Calculated properties

Task: estimate the r²SCAN result for SiC (silicon carbide) (P-3m1, no. 164).
Answer: atomic volume 10.5 Å³ per atom
When SiC (24-layer polytype, R3m) is measured, the volume is 10.37 Å³/atom (diffraction).

Q: What does r²SCAN give for Ba4SiTe2 (I-42d, no. 122)?
A: The atomic volume is 40.0 Å³ per atom.

Q: What does r2SCAN+rVV10 give for Mg5In6O8(PO4)4 (C2/m, no. 12)?
A: The atomic volume is 11.3 Å³ per atom.

Q: What does r2SCAN+rVV10 give for OsAs4 (P21/c, no. 14)?
A: The atomic volume is 18.7 Å³ per atom.

Task: estimate the r²SCAN result for Hf5Ge4 (Pnma, no. 62).
Answer: atomic volume 18.6 Å³ per atom

Q: What does r²SCAN give for Dy5Lu3Ir2Ga2 (F-43m, no. 216)?
A: The atomic volume is 24.3 Å³ per atom.

Q: What does r²SCAN give for HgPt4Te3 (Pm, no. 6)?
A: The atomic volume is 23.3 Å³ per atom.

Task: estimate the r²SCAN result for Si4B4O7N4H2 (P-1, no. 2).
Answer: atomic volume 13.2 Å³ per atom